Computed values

We ran r²SCAN on Mo2Re2H3 in P3m1 and found that its K0 is 278 GPa.
We ran r²SCAN on tetragonal zircon VBiO4 in I41/amd and found that its K0 is 125 GPa. In the lab, VBiO4 (C2/c) shows a bulk modulus of 150 GPa.
We ran r²SCAN+U on VMnMgO4 in Imma and found that its K0 is 162 GPa.
We ran r²SCAN on Mo4VTiZr2N3 in P4/mmm and found that its K0 is 257 GPa.
We ran r²SCAN+rVV10 on IrNaSi in P4/nmm and found that its K0 is 68 GPa.
We ran r²SCAN on NaSrP in P4/nmm and found that its K0 is 40 GPa.
We ran r²SCAN on BiPO4 in Cmcm and found that its K0 is 63 GPa. In the lab, BiPO4 (monazite-type monoclinic (phase II), P21/c) shows a bulk modulus of 101 GPa (300 K, high-pressure powder XRD).
When ReWSi in Pnma is calculated with r²SCAN, the K0 is 294 GPa.
We ran r²SCAN on IrCaSb in Pnma and found that its K0 is 102 GPa.
When Co2SbO6 in P-31m is calculated with r²SCAN, the K0 is 251 GPa.
We ran r²SCAN on Sr7Ta4V2O21 in R32 and found that its K0 is 149 GPa.
We ran r²SCAN+rVV10 on Cd2TeSe in Pmc21 and found that its K0 is 48 GPa.
We ran r²SCAN+U on FeTiO3 in P-1 and found that its K0 is 185 GPa. Experimentally, FeTiO3 (ilmenite, R-3) has a bulk modulus of 177 GPa (K' fixed at 4, high-pressure X-ray diffraction).
We ran r²SCAN on HgMn5 in C2/m and found that its K0 is 79 GPa.
When Ge3N4 in Cmmm is calculated with r²SCAN, the K0 is 229 GPa. Experiment gives Ge3N4 (γ, spinel, Fd-3m) a bulk modulus of 295 GPa (equation of state).
When Zn3MgS4 in C2 is calculated with r²SCAN, the K0 is 83 GPa.